DFT-PBEsol run on Be2Cd3Se2Te3 [#160] finished: formation energy = -0.34 eV per atom
MACE-MPA-0 (machine-learned potential) run on W3VS6Te2 [Imm2] (remark: doubtful: it includes the strain energy of another functional's geometry) finished: formation energy = -0.59 eV per atom
DFT (LDA) run on CdMg7S6Se2 [#156] (remark: doubtful: it includes the strain energy of another functional's geometry) finished: formation energy = -1.35 eV per atom
DFT-PBEsol run on Li2CuTaSe2S2 [#42] finished: formation energy = -0.83 eV per atom
r²SCAN+rVV10 run on Cs2NiF5 [#123] finished: formation energy = -2.65 eV per atom
SOGGA run on VPt3 [Pmmn] finished: formation energy = -0.48 eV per atom; vs observed: VPt3 (I4/mmm): formation enthalpy = -110 kJ/mol, or -0.284 eV/atom (direct synthesis calorimetry at 1473 K)
AM05 run on Mn2Ru3Pt2Ni3 [#123] (remark: doubtful: it includes the strain energy of another functional's geometry) finished: formation energy = 0.07 eV per atom
DFT (LDA) run on NbFe6Ge4Si2 [#191] (remark: doubtful: it includes the strain energy of another functional's geometry) finished: formation energy = -0.37 eV per atom
DFT-PBEsol run on Zr6AuSn [#200] finished: formation energy = -0.44 eV per atom
r²SCAN-L run on Hf8V [I4/mmm] (remark: doubtful: it includes the strain energy of another functional's geometry) finished: formation energy = 0.22 eV per atom
r²SCAN+D3(BJ) run on TiTaSTe3 [#156] finished: formation energy = -0.78 eV per atom
r²SCAN-L run on Na4Y2ScInS8 [#12] (remark: doubtful: it includes the strain energy of another functional's geometry) finished: formation energy = -1.79 eV per atom
DFT (LDA) run on SiS2 [#194] finished: formation energy = -0.29 eV per atom; vs observed: SiS2 (Ibam): formation enthalpy = -250.6 kJ/mol (298 K)
r²SCAN+rVV10 run on TiRh2Al5 [#8] finished: formation energy = -0.56 eV per atom
DFT-HSE06 run on In4Ga2N3As3 [#156] (remark: doubtful: it includes the strain energy of another functional's geometry) finished: formation energy = 0.07 eV per atom
DFT-r2SCAN run on ordered Sn2.5Ge0.5Pb2 [#8] finished: formation energy = 0.13 eV per atom